First-principles data

Compound; Space group; System; observed; Method; Result
magnesium oxide; -; +1.6% uniaxial strain along [001]; -; DFT-PBEsol; lowest optical-branch frequency at the BZ center (negative for an imaginary mode) 340.8 cm-1
calcium hydride; Fm-3m; -; -; r²SCANh; calculated energy gap 1.1 eV
AlBNP; P3m1; -0.5% uniaxial strain along [1-100]; -; PET-MAD-S 1.6+D3(BJ) (machine-learned potential); average volume per atom 11 Å³ per atom
tetragonal cesium superoxide; I4/mmm; +2% biaxial strain in the (110) plane; -; DFT-r2SCAN; lattice strain Δd/d_0 of the (110) planes -0.583 %
ScInN2; R-3m; -; -; PET-OMAD-S (machine-learned potential); lowest optical-branch frequency at the BZ center (negative for an imaginary mode) 145.9 cm-1
GaB2P3; P3m1; -; -; DFT (LDA); average volume per atom 14 Å³ per atom
lithium fluoride; -; +0.5% biaxial strain in the (111) plane; unstrained LiF (Fm-3m): volume = 8.17 Å³/atom (diffraction); PET-OMat-S (machine-learned potential); average volume per atom 8 Å³ per atom
LiCd; Fd-3m; on the lattice of LiAl; -; DFT-PBEsol; "DOS near E_F (about ±0.2 eV) 0.293 states/eV per atom; ⟨v_F⟩ 11.08 10⁵ m/s; intraband plasma frequency ω_p (isotropic average) 7.924 eV; product of resistivity and electron mean free path, averaged over directions 9.055 10⁻¹⁶ Ω m²"
barium aluminum tantalate; Fm-3m; -; -; HSE06@PBE; calculated min. direct gap 5.459 eV
C15 YNi2; -; -; volume = 15.36 Å³/atom (diffraction); DFT-PBE; average volume per atom 15 Å³ per atom
perovskite KZnF3; Pm-3m; at 6 GPa; "KZnF3 (Pm-3m) at ambient pressure: Debye temperature = 437 K (from elastic constants, quoted as experimental); KZnF3 (cubic perovskite, Pm-3m) at ambient pressure: longitudinal speed of sound = 5.733 km/s (295 K, isotropic Hill average of measured single-crystal elastic constants, ultrasonic pulse), transverse speed of sound = 3.121 km/s (295 K, isotropic Hill average of measured single-crystal elastic constants, ultrasonic pulse); KZnF3 (perovskite, Pm-3m) at ambient pressure: Poisson's ratio = 0.289 (295 K, Hill average of measured single-crystal constants, ultrasonic pulse)"; DFT-PBEsol; "Poisson's ratio from the Hill-averaged bulk and shear moduli 0.323; polycrystalline longitudinal elastic wave velocity v_l 6.237 km/s; speed of sound (shear waves, polycrystal) 3.187 km/s; elastic Debye temperature θ_D 457.5 K"
magnesium aluminate spinel; -; -; a = 8.083 Å (face-centred cubic), density = 3.6 g/cm³ (spinel, 298 K); DFT-PBEsol; "cell parameter a 8.106 Å; theoretical density 3.549 g/cm³; nearest-neighbor distance averaged over all atoms 1.926 Å"